{"compound": "Li2SOH2", "space_group": "Pm", "method": "mBJ", "calculated band gap [eV]": 5.58}
{"compound": "zircon-type ytterbium arsenate", "system": "+3% [001] uniaxial strain", "method": "HSE12", "remark": "4f levels left out", "calculated band gap [eV]": 6.37}
{"compound": "ScTaPt4Ga2", "space_group": "P-6m2", "system": "at 9 GPa", "method": "HSE12s+SOC", "calculated band gap [eV]": 0.00}
{"compound": "SnSi7C2", "space_group": "Cm", "system": "(001) in-plane biaxial strain of +1.6%, no out-of-plane cell relaxation", "method": "HSE06 hybrid DFT", "remark": "doubtful", "calculated band gap [eV]": 0.38}
{"compound": "PbZnSnS3", "space_group": "P3m1", "system": "cell parameters taken from PbCdSnS3", "method": "N12-SX", "calculated band gap [eV]": 0.87}
{"compound": "Ti2WSi3C6", "space_group": "P3m1", "method": "HSE06 hybrid DFT", "calculated band gap [eV]": 0.00}
{"compound": "Sr2CaNAs", "space_group": "P4/mmm", "method": "B1WC", "calculated band gap [eV]": 1.03}
{"compound": "CdHg3Zn3S7", "space_group": "R3m", "method": "DFT (PBEsol)", "calculated band gap [eV]": 0.26}
{"compound": "α-silicon nitride", "space_group": "P31c", "method": "DFT-LDA", "calculated band gap [eV]": 4.50, "observed": "optical gap = 5.6 eV (powder, diffuse reflectance edge)"}
{"compound": "NpS", "space_group": "Fm-3m", "system": "+2.4% biaxial strain in the (001) plane", "method": "HSE06+SOC", "calculated band gap [eV]": 0.00}
{"compound": "BaSn6", "space_group": "Cmcm", "method": "HSEsol", "calculated band gap [eV]": 0.00}
{"compound": "germanium phosphide", "space_group": "P-3m1", "system": "cell parameters taken from SiP", "method": "vdW-DF-cx", "calculated band gap [eV]": 0.00, "observed": "unstrained GeP (C2/m): band gap = 0.9 eV"}